Compound & Space group & System & Method & Theoretical bandgap energy [eV] & expt. \\
\hline
BaSrPb & P4/nmm & - & GW (G0W0@r2SCAN) & 0.56 & - \\
ZrRuSi & Pnma & -2.4% strain applied along the [001] axis & HSE06 & 0.00 & unstrained ZrRuSi (Fe2P type, P-62m): band gap = 0 eV (a metal, no gap) \\
NaBiTi2O6 & P4mm & - & PBEsol & 2.34 & NaBiTi2O6 (alloy, R3c): band gap = 3.26 eV (diffuse reflectance) \\
SnIrF$_{6}$ & R-3 & - & HLE17 & 0.00 & - \\
Sr2Ta2O7 & C2/m & - & evGW0@r2SCAN & 6.60 & Sr2Ta2O7 (Cmcm): band gap = 4.5 eV \\
Hf$_{2}$Nb$_{3}$MoN$_{6}$ & Amm2 & - & r2SCAN+SOC & 0.00 & - \\
Fe4Pt5Ni & P4/mmm & at 3 GPa & PBEsol & 0.00 & - \\
Ca$_{3}$Au$_{2}$Cd$_{2}$Sb$_{4}$ & P-3m1 & - & r2SCAN & 0.00 & - \\